crystal  space group  system  experimental value  functional  remark  result
Pt4Si3Ge  Pm  -3% uniaxial strain along [001], other dimensions held  -  r2SCAN+rVV10  -  D(E) averaged from about 0.2 eV below to about 0.2 eV above EF 0.215 states/eV per atom; total energy per atom referenced to zero strain 13.40 meV/atom; uniaxial stress (+ tensile, − compressive) -9.717 GPa
orthorhombic GeO2  Ima2, no. 46  +1% axial strain in the [100] direction  -  PBEsol  -  total energy per atom referenced to zero strain 0.284 meV/atom; uniaxial stress (+ tensile, − compressive) 0.499 GPa
wurtzite AlN  P6_3mc, no. 186  -1% axial strain in the [0001] direction  -  r²SCAN  -  total energy per atom referenced to zero strain 1.186 meV/atom; uniaxial stress (+ tensile, − compressive) -3.390 GPa
monoclinic LuWO4  P2/c, no. 13  under 5 GPa  -  BEEF-vdW  -  volume 11.9 A^3/atom
HfZr2Cu  P4/mmm  +0.8% biaxial strain in the (001) plane  -  PET-OMat-S (machine-learned potential)  -  volume 20.2 A^3/atom
tetragonal K2Sr2AsP  P-4m2, no. 115  -  -  AFQMC  -  cohesive energy (E_coh) 2.754 eV per atom
CuAu-ordered CuInS2  P-4m2, no. 115  +3% (110) biaxial strain  -  PBEsol  -  lowest zone-center optical phonon frequency (negative if imaginary) 65.02 1/cm
tetragonal Ba2CoAgC  P4/mmm, no. 123  -  -  r²SCAN  -  lattice parameter a 5.862 angstrom; length of lattice vector c 3.632 angstrom; volumetric mass density 6.034 g/cm3; average nearest-neighbor distance 2.588 angstrom; d_min(Co–first shell) 1.816 angstrom; maximum distance from Co to its first-shell neighbors 1.816 angstrom
HgHfF6  Fm-3m  -  -  DD-r2SCANH  -  calculated Eg (direct) 9.733 eV
rock-salt ZrC  Fm-3m  -  volume 12.98 Å³/atom (298 K, diffraction)  HSE06  -  volume 12.9 A^3/atom
PtNi3O6  R3  +3% biaxial strain in the (0001) plane  -  r²SCAN  -  volume 10.0 A^3/atom
rhombohedral EuOH  R-3m, no. 166  -4.5% (0001) biaxial strain  -  HSE06  -  maximum local spin moment 5.929 μB
tetragonal RuRhAu2  I-4m2, no. 119  -  -  r²SCAN  -  E_f 0.33 eV per atom
Sc2GaAl3N6  P3m1  -  -  PBEsol  -  E_f -1.33 eV per atom
trigonal GaBNSb  P3m1, no. 156  +2.4% (0001) biaxial strain  -  PBEsol  -  average electron speed at the Fermi level 3.859 10⁵ m/s
trigonal ZrMo2SiC4  P3m1, no. 156  -1% (10-10) biaxial strain  -  HSE06  -  D(E) averaged from about 0.2 eV below to about 0.2 eV above EF 0.244 states/eV per atom; total energy per atom referenced to zero strain 2.082 meV/atom; ⟨σ∥⟩ (tension positive) -2.645 GPa
triclinic GaPOS3  P1, no. 1  +1.2% axial strain in the [001] direction  -  SevenNet-0 (machine-learned potential)  -  volume 21.8 A^3/atom
Au2CuPSe4  I-4  -  -  LDA  -  volume 22.0 A^3/atom
tetragonal Zr2Si  I4/mcm, no. 140  -1.6% (001) biaxial strain  -  PBEsol  -  lowest zone-center optical phonon frequency (negative if imaginary) 139.1 1/cm
triclinic AgGaP2Se5S  P1, no. 1  -  -  HSE06+D3  -  lowest zone-center optical phonon frequency (negative if imaginary) 27.68 1/cm
Ga3BAs4  P-4m2  -  -  r2SCAN0  -  volume 20.0 A^3/atom
hexagonal PtNi5  P-6m2, no. 187  +1.5% (0001) biaxial strain  -  PBEsol+SOC  -  net magnetic moment μ 0.61 μ_B/atom
trigonal GeSi2  P-3m1, no. 164  +1.5% (0001) biaxial strain  -  Tersoff (force field)  -  total energy per atom referenced to zero strain 5.866 meV/atom; ⟨σ∥⟩ (tension positive) 2.945 GPa
ilmenite-type CuVO3  R-3, no. 148  -  -  PBEsol  without LO-TO splitting  highest phonon wavenumber at q = 0 (without LO–TO splitting) 692 1/cm
tetragonal Cs2CaCdBi2  P-4m2, no. 115  -  -  PBEsol  -  volume 39.8 A^3/atom
CsRhSe2  R-3m  -  -  PBEsol  doubtful  ε(0) 16.0
Sr4CdO5  I4/mmm  -  -  MGGAC  doubtful  reciprocal of the direction-averaged inverse hole effective mass 2.498 m₀
CsCl-type CsBr  Pm-3m, no. 221  -  shear modulus 8.8 GPa (cubic, polycrystal, 293 K), Young's modulus 22.2 GPa (polycrystal, 300 K, Hill average computed from single-crystal elastic constants), C11 31 GPa (single crystal, 293 K, ultrasonic), C12 8 GPa (CsCl type), C44 7.49 GPa  r²SCAN  -  VRH shear modulus G 9.39 GPa; E_VRH 23.46 GPa; single-crystal elastic constant C11 30.64 GPa; single-crystal elastic constant C12 8.04 GPa; single-crystal elastic constant C44 8.30 GPa
trigonal CuAl5  P-3m1, no. 164  -  -  PBEsol  -  ρph(300 K) in the ab plane 5.725 μΩ·cm; ρc (phonon-limited, 300 K) 8.783 μΩ·cm; λe-ph 0.553; 300 K electron mean free path 11.31 nm
cubic NiCu3  Pm-3m, no. 221  same cell size and shape as NiPt3  -  PBEsol  -  net magnetic moment μ 0.00 μ_B/atom
hexagonal CdMoN2  P6_3mc, no. 186  -  -  PET-OMat-S (machine-learned potential)  -  lowest zone-center optical phonon frequency (negative if imaginary) 22.19 1/cm
orthorhombic WRuIrRh  Pmmm, no. 47  -  -  HSE06  -  volume 14.0 A^3/atom